DFT results

With r2SCAN meta-GGA, we obtain for Sn substituting for Si in FeB-type TiSi [Pnma] (1 in 16) a density of electronic states g(E) within roughly 0.4 eV on either side of the Fermi level of 0.388 states/eV per atom.

Calculations on Ba2 Bi2 O2 Se3 [C2/m, monoclinic] with DFT (PBEsol) yield a compression modulus of 42 GPa.

With DFT (PBE), we obtain for ordered In0.5Al0.5N [Pna21, orthorhombic] a computed direct gap E_g,dir of 1.500 eV. Measurements on In0.5Al0.5N (alloy, wurtzite, P63mc) find an optical gap of 2.56 eV (film, sputtered on sapphire, degenerate n-type 10^20-10^21 cm-3, Burstein-Moss shifted).

Calculations on 2H-zinc sulfide(10-10) surface (16.2 Å film) with revPBE+D3 yield a VBM depth below vacuum of 5.87 eV. As measured, ZnS (phase not stated) has an ionisation energy of 7.5 eV (photothreshold).

With r2SCAN meta-GGA, we obtain for a neutral Al vacancy (site 1 of 2) in ScGa3Al2N6 [Cm] (36-atom cell) a total spin moment per cell of 3.001 μB and a largest single-site spin moment (m_max) of 0.559 μB.

Calculations on a tin-for-aluminum substitution in Zr2AlN MAX phase (1 in 8) with DFT-LDA yield a density of electronic states g(E) within roughly 0.4 eV on either side of the Fermi level of 0.369 states/eV per atom.

Calculations on antimony telluride [R-3m, rhombohedral] with PBE+D3(BJ) yield a cell length a of 4.277 Å, a cell parameter along the c axis of 29.75 Å, a D_calc of 6.620 g/cm³, a ⟨d_NN⟩ of 3.036 Å and a mean interlayer spacing ⟨d⟩ of 9.918 Å. In the lab, it shows a = 4.271, c = 30.476 Å (tetradymite-type) and a density of 6.5 g/cm³ (rhombohedral).

Calculations on the (010) surface of CoPtGeSi [Pmc21] (6.0 Å film) with r2SCAN meta-GGA yield an E_vac − E_F of 4.60 eV.

With r2SCAN+rVV10, we obtain for S substituting for I (site 2 of 3) in a sheet of Mg4I3Br5 (16.7% S) a VBM depth below vacuum of 6.68 eV.

With DFT (PBEsol), we obtain for C2 K1 La1 O6 [Pmn21, orthorhombic] a direction-averaged optical dielectric constant of 2.912.

Calculations on Ti2NbVO8 [Immm] with DFT (PBEsol) (remark: doubtful: it includes the strain energy of another functional's geometry) yield a TiVO4–TiNbO4 mixing energy (Cmmm endmembers as reference) of -29.21 meV atom⁻¹.

With rev-vdW-DF2, we obtain for Ge7C [P3m1] a density of electronic states g(E) within roughly 0.4 eV on either side of the Fermi level of 0.135 states/eV per atom.

Calculations on Al1 In1 N3 Sc1 [Cc, monoclinic] with r2SCAN meta-GGA (remark: doubtful) yield a direction-averaged hole mass m_h (harmonic mean) of 1.598 m₀.

Calculations on Al2 Pt1 Ta1(010) surface [Pmc21, orthorhombic] (17.0 Å film) with PET-MAD-S 1.6 (machine-learned potential) yield a surface energy per unit area of 2.40 J m⁻².

With r2SCAN meta-GGA, we obtain for a neutral In-on-Mn antisite in LiMn2InTe4 [I-42m] (32-atom cell, from the pure elements) a formation energy of 1.02 eV.

With optB86b-vdW, we obtain for a neutral native nitrogen interstitial in Hf1 N1 Ti1 [Pmn21, orthorhombic] (24-atom cell) a density of electronic states g(E) within roughly 0.4 eV on either side of the Fermi level of 0.510 states/eV per atom.

Calculations on a tin-for-aluminum substitution in Al1 As1 Ga1 N1 [R3m, rhombohedral] (1 in 7) with r2SCAN meta-GGA (remark: doubtful: it includes the strain energy of another functional's geometry) yield a substitution energy of 0.72 eV.

Calculations on neutral nitrogen in an interstitial position in D022 vanadium trialuminide (36-atom cell, V-rich) with SevenNet-0 (machine-learned potential) yield a formation energy of -0.83 eV.

Calculations on Al8 As1 P1 Sb6 [Amm2, orthorhombic] with HSE06@PBE yield a computed band gap of 1.32 eV.

Calculations on a neutral antimony monovacancy in In1 Pt6 Sb1 [P4/mmm, tetragonal] (32-atom cell, from the pure elements) with MACE-MPA-0 (machine-learned potential) yield a formation energy of 1.58 eV.

With revTPSS, we obtain for Hg1 Mg1 Se1 Te1(11-20) surface [P3m1, trigonal] (8.9 Å film) a VBM depth below vacuum of 5.75 eV.

Calculations on chalcopyrite zinc tin arsenide with DFT (PBEsol) yield a ΔE_f of -0.15 eV atom⁻¹. Experimentally, ZnSnAs2 (I-42d) has a formation enthalpy of -58.6 kJ/mol, or -0.152 eV/atom.

Calculations on a neutral Hf vacancy in HfZrCN [P3m1] (36-atom cell) with DFT-LDA yield a density of electronic states g(E) within roughly 0.4 eV on either side of the Fermi level of 0.321 states/eV per atom.

With WC, we obtain for rock-salt niobium carbide a volume of 11.1 Å³ per atom. In the lab, it shows a volume of 11.16 Å³/atom (diffraction).